Compound, Symmetry, Case, lab value, Method, Remark, Result
magnesium arsenide (Mg3As2), C2/m, -, Mg3As2 (Pn-3m): volume 22.70 Å³/atom (diffraction), PBE+D3(BJ), -, volume 21.0 Å³/atom
GeSe2, P-3m1, "sheet, 3 layers", -, PBE+D3(BJ), -, average nearest-neighbour interatomic distance 2.572 Å; separation of the outermost nuclei along the surface normal 14.96 Å; mean layer spacing 5.959 Å
Y4NiPt3Sb4 (yttrium nickel platinum antimonide), P-43m, -, -, DFT-PBE, -, formation energy -1.13 eV per atom
Nb3As, Pm-3n, -, Nb3As (P42/n): volume 17.22 Å³/atom (diffraction), PET-OMAD-S (machine-learned potential), -, volume 16.5 Å³/atom
CaPd2As2 (calcium palladium arsenide), I4/mmm, "(100) surface, 6.4 Å film", -, DFT-PBEsol, -, mean density of states in a window of roughly ±0.2 eV centred on E_F 0.394 states/eV per atom
TiNbMo2 intermetallic, Imm2, "(010) surface, 4.5 Å film", -, DFT-PBEsol, -, mean density of states in a window of roughly ±0.2 eV centred on E_F 1.379 states/eV per atom
bulk Janus 3R-MoSSe, -, "two-dimensional crystal, 2 layers", -, HSE06@PBE, -, calculated E_g^dir 1.624 eV
Sn3Ge2, P4/mbm, "(100) surface, 4.0 Å film", -, WC, -, mean density of states in a window of roughly ±0.2 eV centred on E_F 0.461 states/eV per atom
SnGeSe2S2, -, sheet, -, DFT-PBEsol, -, calculated bandgap 0.41 eV
SrLa2O4, Cmcm, -, -, DFT-PBE, -, formation energy -3.14 eV per atom
Si3GeSn2, Imm2, -, -, DFT-PBEsol, -, frequency of the lowest Γ-point optical mode (negative values denote imaginary frequencies) 55.85 cm^-1
BrGe2P, -, two-dimensional crystal, -, DFT (LDA), -, E_vac − E_VBM 5.76 eV
C49 TiSi2, Cmcm, "(001) surface, 7.2 Å film", TiSi2 (Fddd): work function 3.95 eV, DFT-PBEsol, -, WF 4.33 eV
sodium bismuthide (Na3Bi), Fm-3m, "(110) surface, 16.1 Å film", -, DFT (r2SCAN), -, E_vac − E_VBM 3.30 eV
stishovite (silica), P42/mnm, -, "formation enthalpy -874.4 kJ/mol (stishovite, 298 K)", SevenNet-l3i5+D3(BJ) (machine-learned potential), -, formation energy -2.73 eV per atom
β-gallium oxide, -, "(100) surface, 18.2 Å film", -, PW91, doubtful: it includes the strain energy of another functional's geometry, surface energy σ 0.56 J m⁻²
Bi3Mg2O12Sb, Cmm2, -, -, DFT-PBEsol, -, B_0 142 GPa
simple cubic germanium, -, -, -, DFT-PBE, -, mean density of states in a window of roughly ±0.4 eV centred on E_F 0.460 states/eV per atom
SSeZr, P3m1, "V_S^× defect (site 1 of 3), 36-atom cell, from the pure elements", -, r²SCAN+rVV10, doubtful: it includes the strain energy of another functional's geometry, ΔE_f 4.22 eV
1T-PtSe2, P-3m1, "sheet, 3 layers", -, PBE+D3(BJ), -, energy of cleavage 0.74 J m⁻²
TiNb2TaSi4 (titanium niobium tantalum silicide), Pmm2, "V_Ti^× defect, 32-atom cell", -, DFT-PBEsol, -, mean density of states in a window of roughly ±0.4 eV centred on E_F 0.485 states/eV per atom
HfTaPtSe6 (hafnium tantalum platinum selenide), -, "As_Se defect (next to 1 Hf and 2 Ta) in a sheet, 1 in 18", -, DFT (r2SCAN), doubtful: it includes the strain energy of another functional's geometry, substitution energy E_sub 0.95 eV
PtSb2, P-3m1, "(11-20) surface, 9.8 Å film", -, DFT-PBEsol, -, average nearest-neighbour interatomic distance 2.629 Å; vertical distance between the film's topmost and bottommost nuclei 7.559 Å; shortest interatomic distance 2.602 Å
CdPbSeTe, R3m, "(11-20) surface, 6.5 Å film", -, DFT (LDA), -, E_vac − E_VBM 5.15 eV